CdCa2IBr5 (Cm), uniaxial [010] strain of +2.4%; HSE06+D3(BJ); calculated band gap E_g: 3.74 eV
AuCuLu10 (I4/mmm), uniaxial [001] strain of +2.4%; DFT-PBEsol; volume: 25.3 A^3/atom
D019 Fe3Sn (P63/mmc), +5.4% shear strain between [11-20] and [0001]; DFT-PBEsol; density of electronic states g(E) within roughly 0.2 eV on either side of the Fermi level: 0.665 states/eV per atom; spin polarization around the Fermi energy: -10.96 %; largest local magnetic moment (spin contribution): 2.244 μB; strain energy per atom: 7.765 meV/atom; shear stress: 3.409 GPa; vs observed: unstrained Fe3Sn (P63/mmc): ordered moment 2.27 μB (single crystal, for Fe, 2 K, SQUID saturation magnetisation per Fe)
distrontium germanide (Fm-3m), uniaxial [111] strain of -1%; AM05; strain energy per atom: 0.368 meV/atom; longitudinal stress in uniaxial tension (+) or compression (−): -0.320 GPa
Bi2Pd (I4/mmm); DFT-r2SCAN (remark: without LO-TO splitting); maximum zone-center phonon frequency (no LO-TO splitting): 96 cm-1
PtCoRuV (P-1); optPBE-vdW; volume: 13.2 A^3/atom
K2Cs2OI2 (I4/mmm); DFT-r2SCAN; cell length a: 5.497 Å; length of lattice vector c: 18.76 Å; D_calc: 3.596 g/cc; mean nearest-neighbor separation: 3.023 Å; mean bond length at the K site for 2-fold coordination: 2.749 Å
Al2Rh3Ba (P6/mmm); DFT-r2SCAN; E_f: -0.74 eV/atom